Crystal	Space group	System	Functional	Result	expt.
hexagonal Zr$_2$Co$_3$Si	P6$_3$/mmc, hexagonal	-	DFT (r2SCAN)	calculated density 7.87 g/cm³; decomposition energy ΔE$_d$ (compound minus competing phases) 48 meV atom⁻¹; cohesion energy 5.52 eV/atom; electronic density of states at the Fermi level N(E$_F$) 0.75 per eV per atom	-
cubic Rb$_2$CuRhCl$_6$	Fm-3m, cubic	-	HSEsol	formation enthalpy -1.3 eV/atom	-
orthorhombic Rb$_2$Tl$_7$Cl$_9$	Amm2, orthorhombic	-	r2SCAN+rVV10	magnetization M 0.0 μB/atom	-
orthorhombic Zn$_2$GaAlTe$_4$	Ama2, orthorhombic	-	DFT (r2SCAN)	magnetization M 0.0 μB/atom	-
Ba3ThSe7	Imm2	-	r2SCAN+rVV10	average volume per atom 32 Å^3/atom	-
AgAuIn6Bi2	P4mm	-	DFT (r2SCAN)	calculated density 8.66 g/cm³; decomposition energy ΔE$_d$ (compound minus competing phases) 40 meV atom⁻¹; cohesion energy 2.63 eV/atom; electronic density of states at the Fermi level N(E$_F$) 0.34 per eV per atom	-
monoclinic BaC$_2$O$_4$·H$_2$O	C2/m, monoclinic	-	DFT-PBE	average volume per atom 12 Å^3/atom	volume 11.55 Å³/atom (293 K, diffraction)
monoclinic Rb$_2$Cd$_2$O$_3$	P2$_1$/c, monoclinic	start: HSE06	G0W0@HSE06	minimum direct energy gap E$_g$ from HSE06-based G₀W₀ 2.74 eV; G0W0 offset of the lowest direct gap above the band gap (HSE06 starting point) 0.00 eV	-
KBiFe2O5	P3	-	r2SCAN+U	calculated density 5.23 g/cm³; decomposition energy ΔE$_d$ (compound minus competing phases) 79 meV atom⁻¹	-
trigonal YCrTeO$_6$	P-31c, trigonal	-	r2SCAN+U	maximum atomic magnetic moment μ$_{max}$ 2.42 μ_B; magnetisation μ$_{0M}$ 0.00 T; E(lowest non-FM order) − E(FM) -5 meV per magnetic atom	-
orthorhombic Rb$_3$Au$_2$Cl	Cmcm, orthorhombic	-	hybrid DFT (HSE06)	calculated band gap 1.6 eV	-
Sr2CaF6	I4/mmm	-	DFT (r2SCAN)	average volume per atom 15 Å^3/atom	-